Computed values

## Zn2MgO3 (space group P2_1/m, monoclinic)
DFT-PBE results
mean atomic volume: 10.0 Å³ per atom

## SnGeSi14 (space group P-42m, tetragonal), +0.8% (001) biaxial strain
PET-OMat-S (machine-learned potential) results
mean atomic volume: 21.6 Å³ per atom

## FeNi (space group Pm-3m)
PET-OMat-S (machine-learned potential) results
mean atomic volume: 11.4 Å³ per atom
experimental value: FeNi (P4/mmm): volume 11.49 Å³/atom (diffraction)

## Chevrel-phase Mo6NaSe8
r²SCAN+rVV10 results
mean atomic volume: 20.9 Å³ per atom
experimental value: volume 20.66 Å³/atom (300 K, diffraction)

## Hf2ScKO6 (space group I-42m, tetragonal)
MACE-MPA-0 (machine-learned potential) results
mean atomic volume: 12.9 Å³ per atom

## AlGaO3 (space group Cm, monoclinic), under uniaxial strain of -1% in the [010] direction
MACE-MPA-0+D3(BJ) (machine-learned potential) results
mean atomic volume: 10.0 Å³ per atom

## Ni5Pt3CoFe3 (space group Pmm2, orthorhombic)
DFT (r2SCAN) results
mean atomic volume: 12.3 Å³ per atom

## Ge2Si (space group Imm2, orthorhombic), at 2 gigapascals
Tersoff (force field) results
mean atomic volume: 21.2 Å³ per atom

## Al9ZnMnW (space group P-6m2, hexagonal)
SevenNet-0 (machine-learned potential) results
mean atomic volume: 15.8 Å³ per atom

## Cd2SSe (space group R3m, rhombohedral)
MACE-MPA-0 (machine-learned potential) results
mean atomic volume: 28.2 Å³ per atom

## HfN (space group P6_3/mmc, hexagonal)
MACE-MPA-0 (machine-learned potential) results
mean atomic volume: 11.7 Å³ per atom
experimental value: HfN (Fm-3m): volume 11.53 Å³/atom (diffraction)

## Tl5GaBi6 (space group I4/mmm)
DFT-PBEsol results
mean atomic volume: 29.0 Å³ per atom

## Ta2Si2CGe3 (space group Cmm2, orthorhombic)
DFT (LDA) results
mean atomic volume: 15.7 Å³ per atom

## La2YTiO6 (space group P4/mmm), at 8 GPa
DFT-PBE results
mean atomic volume: 13.6 Å³ per atom

## SmNaS2 (space group P4/mmm, tetragonal)
PET-OMat-S (machine-learned potential) results
mean atomic volume: 23.1 Å³ per atom

## SnCs2Br4Cl2 (space group I4/mmm, tetragonal)
MACE-MPA-0 (machine-learned potential) results
mean atomic volume: 38.1 Å³ per atom